How well do first-principles methods describe C10H14B2CdCl4N2O4 (P-1)?

Volume: expt.: 11.19 Å³/atom (173 K, diffraction) | calculated: r²SCAN+rVV10 10.88 Å³/atom